Simulation summary

Q: What does HSE06 hybrid DFT give for monoclinic Na₂Ge₃P₃ [C2/m, No. 12]?
A: The computed lowest direct bandgap is 2.07 eV and the computed E_gap with SO coupling is 1.71 eV.

Task: estimate the HSE06 hybrid DFT result for FeNbO4 [C2/m].
Answer: computed lowest direct bandgap 3.82 eV and computed E_gap with SO coupling 3.66 eV
Experiment gives FeNbO4 (alloy, Pbcn) a band gap of 2.08 eV (photoelectrochemical spectral response).

Q: What does HSE06 hybrid DFT give for inverse spinel nickel ferrite [P4₁22, No. 91]?
A: The computed lowest direct bandgap is 3.52 eV.

Task: estimate the HSE06 hybrid DFT result for Na3Sr3Bi2P [P-62m].
Answer: computed lowest direct bandgap 1.16 eV